DFT results

Task: estimate the PBEsol result for WSr3O6 (C2/m).
Answer: harmonic average of the effective mass of holes over crystal directions 2.492 m_0

Q: What does r2SCAN+D3(BJ) give for AlInS2Se (Cmc2_1) ((010) biaxial strain, ε = +1.5%)?
A: The harmonic average of the effective mass of holes over crystal directions is 0.831 m_0, the E_strained − E_unstrained is 4.169 meV per atom and the average in-plane stress (tensile positive) is 1.909 GPa.

Q: What does PBEsol give for NbTaSc2O8 (Pnc2) ((001) biaxial strain, ε = +2.4%)?
A: The harmonic average of the effective mass of holes over crystal directions is 2.108 m_0, the E_strained − E_unstrained is 13.40 meV per atom and the average in-plane stress (tensile positive) is 7.938 GPa.

Task: estimate the r2SCAN result for PbHgSTe (R3m) (remark: doubtful: the gap is so narrow that the bands may be inverted).
Answer: harmonic average of the effective mass of holes over crystal directions 0.428 m_0

Q: What does HISS give for TaLu2N3O (Immm) (remark: doubtful)?
A: The harmonic average of the effective mass of holes over crystal directions is 0.302 m_0.

Q: What does GLLB-SC give for chalcopyrite CuGaTe2 (I-42d) (+1% uniaxial strain along [110])?
A: The harmonic average of the effective mass of holes over crystal directions is 0.159 m_0.
In the lab, CuGaTe2 (I-42d) shows a hole mass of 0.65 m_e (powder, doped, 300 K, density-of-states mass from measured Seebeck and Hall data).

Q: What does r2SCAN give for AuIF6 (Immm)?
A: The harmonic average of the effective mass of holes over crystal directions is 0.486 m_0.

Q: What does LDA give for SnNiLuLi (F-43m)?
A: The harmonic average of the effective mass of holes over crystal directions is 0.290 m_0.

Task: estimate the AM05 result for BiSc2LiO6 (R3) (-2.25% equibiaxial strain in (0001), other strain components zero).
Answer: harmonic average of the effective mass of holes over crystal directions 1.752 m_0

Task: estimate the PBEsol result for FeSbSe (P2_1/c).
Answer: harmonic average of the effective mass of holes over crystal directions 0.772 m_0

Q: What does r2SCAN give for Ag2CaBaAs2 (P-3m1) (remark: doubtful: the gap is so narrow that the bands may be inverted)?
A: The harmonic average of the effective mass of holes over crystal directions is 0.055 m_0.

Q: What does rev-vdW-DF2 give for CO2 (Pnma) (pressure: 2 GPa)?
A: The harmonic average of the effective mass of holes over crystal directions is 3.353 m_0.

Task: estimate the r2SCAN result for MgLi2SiS4 (I-4) ((001) biaxial strain, ε = -1%) (remark: doubtful).
Answer: harmonic average of the effective mass of holes over crystal directions 1.526 m_0

Task: estimate the SCAN+rVV10 result for In2Al3BN6 (R3).
Answer: harmonic average of the effective mass of holes over crystal directions 1.436 m_0

Task: estimate the r2SCAN+rVV10 result for Si2H7NS (Cc) (remark: doubtful).
Answer: harmonic average of the effective mass of holes over crystal directions 1.798 m_0

Task: estimate the r2SCAN+D3(BJ) result for C4H16Cl6N2Pt (Immm) (-1.6% [100] uniaxial strain) (remark: doubtful).
Answer: harmonic average of the effective mass of holes over crystal directions 4.703 m_0

Q: What does PBEsol give for orthorhombic Sr2Ge (Pnma)?
A: The harmonic average of the effective mass of holes over crystal directions is 0.191 m_0.

Q: What does r2SCAN give for Cd2Mg2RbKCs2Sb4 (Fmm2) (+2.4% [100] uniaxial strain)?
A: The harmonic average of the effective mass of holes over crystal directions is 0.415 m_0, the E_strained − E_unstrained is 2.638 meV per atom and the applied uniaxial stress (σ > 0 for tension) is 0.975 GPa.

Q: What does HSE06+D3 give for C4H4N8 (P2_1/c) (remark: doubtful)?
A: The harmonic average of the effective mass of holes over crystal directions is 3.037 m_0.

Task: estimate the MVS result for La2STeH2 (P-3m1) (+3% [1-100] uniaxial strain).
Answer: harmonic average of the effective mass of holes over crystal directions 0.769 m_0

Q: What does rVV10 give for C5H9I4Hg2NO2 (P1) (remark: doubtful)?
A: The harmonic average of the effective mass of holes over crystal directions is 1.226 m_0.

Q: What does v2-sregTM give for TiZrO4 (C2/m) (+1.5% uniaxial strain along [001])?
A: The harmonic average of the effective mass of holes over crystal directions is 2.415 m_0.

Q: What does PBEsol give for LiGaSnSe4 (I-4)?
A: The harmonic average of the effective mass of holes over crystal directions is 0.390 m_0.

Q: What does LDA give for Al2RuTi (F-43m) ((111) biaxial strain, ε = +1.5%) (remark: doubtful: the gap is so narrow that the bands may be inverted)?
A: The harmonic average of the effective mass of holes over crystal directions is 0.622 m_0.